How well do first-principles methods describe KNbO(P2O7) (P21/c)?

Volume
- calculated, r²SCAN: 15 Å³/atom
- expt.: 14.96 Å³/atom (diffraction)